{"compound": "WSSe", "space_group": "No. 164", "system": "(0001) in-plane biaxial strain of -0.8%", "observed": "WSSe (alloy, P63/mmc): optical gap = 1.77 eV (1 layer, micro-photoluminescence peak)", "method": "DFT-LDA", "calculated direct band gap [eV]": 1.875}
{"compound": "Zr2N2O", "space_group": "No. 139", "system": "(001) in-plane biaxial strain of +1.6%", "method": "DFT-LDA", "calculated direct band gap [eV]": 1.710}
{"compound": "Li2GeMoN4", "space_group": "No. 82", "system": "(001) in-plane biaxial strain of +1%", "method": "HSE06 hybrid DFT", "calculated direct band gap [eV]": 2.896, "elastic strain energy [meV/atom]": 0.773, "mean in-plane normal stress in the tension-positive convention [GPa]": 1.045}
{"compound": "Na2YBiO4", "space_group": "No. 10", "system": "external pressure of 2.5 GPa", "method": "GGA-PBEsol", "calculated direct band gap [eV]": 2.392}
{"compound": "Cd3Hg2Se5", "space_group": "No. 160", "system": "at the lattice parameters of Cd3Hg2S5", "method": "rMGGAC", "calculated direct band gap [eV]": 1.149}
{"compound": "Ga8PAs6Sb", "space_group": "R3m", "system": "on the lattice of Al8PAs6Sb", "method": "HSE06 hybrid DFT", "calculated direct band gap [eV]": 0.458}
{"compound": "ScLiSSe", "space_group": "No. 160", "method": "r2SCAN-L", "calculated direct band gap [eV]": 2.263}
{"compound": "Mg2Be4S3Se3", "space_group": "No. 156", "method": "vdW-DF3-opt2", "calculated direct band gap [eV]": 3.405}